Calculated properties

HgZn2SeTe2 (P3m1), substitutional Ga impurity at the Zn site (Ga_Zn) (next to 3 Se and 1 Te), 1 in 8 by DFT (LDA) (remark: doubtful: the moment doesn't fit the electron count, so bands are partly filled on this k-mesh) → net spin magnetic moment per cell 0.552 μB, maximum spin magnetic moment on a single atom 0.099 μB
Fe3VN (P4/mmm) by revPBE (remark: doubtful) → magnetic moment per atom 0.78 μB per atom
SnCaSr (Pnma) by DFT-PBEsol → unit cell dimension a 8.310 angstrom, lattice parameter b 5.129 angstrom, length of lattice vector c 9.517 angstrom, theoretical density 4.035 g/cc, mean distance to the closest neighbouring atom 3.255 angstrom, mean nearest-neighbour (NN) distance of tin for a coordination number of 9 3.412 angstrom; vs measured: a = 8.421, b = 5.168, c = 9.685 Å (single crystal, single-crystal X-ray diffraction, on the paper's own axes)
In, (001)-oriented film, about 9 Å thick by DFT (LDA) → electronic DOS in a window of about ±0.2 eV centered on the Fermi energy 0.593 states/eV per atom